Computed values

crystal, symmetry, method, remark, result, observed
Cu2 Ge1 O6 Zr1, C2/c, DFT (r2SCAN), -, largest atomic magnetic moment 0.58 μ_B; μ0M 0.00 T; energy by which FM order is favored over the best competing order -57.9 meV per magnetic atom, -
Al4 As11 Ba4 Fe4 Li8 P1, Cmm2, DFT (r2SCAN), -, largest atomic magnetic moment 2.84 μ_B; μ0M 0.00 T; magnitude of the spin polarization at the Fermi level 0.00 %; energy by which FM order is favored over the best competing order -316 meV per magnetic atom, -
O7 Ru1 Y2, P-1, r2SCAN+rVV10, -, largest atomic magnetic moment 1.30 μ_B; μ0M 0.00 T; energy by which FM order is favored over the best competing order -102 meV per magnetic atom, -
Ba3 Fe4 K1 O13 Rb1 W1, P63mc, DFT (r2SCAN), -, largest atomic magnetic moment 3.75 μ_B; μ0M 0.00 T; energy by which FM order is favored over the best competing order -441 meV per magnetic atom, -
Mn3 S2 Te1, Ibam, DFT (r2SCAN), -, largest atomic magnetic moment 4.29 μ_B; μ0M 0.00 T; energy by which FM order is favored over the best competing order -160.3 meV per magnetic atom, -
Ba1 La1 O6 V2, P2, r2SCAN+U, -, largest atomic magnetic moment 1.38 μ_B; μ0M 0.00 T; energy by which FM order is favored over the best competing order -16 meV per magnetic atom, -
Cu1 Ir2 Li1 Mn4 Pt4, P4/mmm, DFT (r2SCAN), -, largest atomic magnetic moment 3.79 μ_B; μ0M 0.00 T; magnitude of the spin polarization at the Fermi level 0.00 %; energy by which FM order is favored over the best competing order -195 meV per magnetic atom, -
As2 Cr2 Cu1, P21/m, r2SCAN+rVV10, the magnetic order is undecided, largest atomic magnetic moment 3.20 μ_B; μ0M 0.11 T; magnitude of the spin polarization at the Fermi level 18 %, -
NdMn2Ge2, I4/mmm, DFT (r2SCAN), 4f moments left out, largest atomic magnetic moment 3.64 μ_B; μ0M 0.00 T; magnitude of the spin polarization at the Fermi level 0.00 %; energy by which FM order is favored over the best competing order -76 meV per magnetic atom, "ordered moment = 2.7 μB (for Mn, 2 K, neutron diffraction), saturation moment per atom = 1.2 μB (ThCr2Si2 type, powder, 4.2 K, at 20 kOe, Faraday method)"
In1 Ir1 O1, P4/nmm, DFT (r2SCAN), the magnetic order is undecided, largest atomic magnetic moment 0.40 μ_B; μ0M 0.10 T; magnitude of the spin polarization at the Fermi level 8 %; energy by which FM order is favored over the best competing order 0.0 meV per magnetic atom, -
Ba1 Ni3 Se4, Pc, DFT (r2SCAN), -, largest atomic magnetic moment 1.14 μ_B, -
Fe1 Mo1 O4, Pnc2, r2SCAN+U, -, largest atomic magnetic moment 3.96 μ_B; μ0M 0.00 T; energy by which FM order is favored over the best competing order -73 meV per magnetic atom, -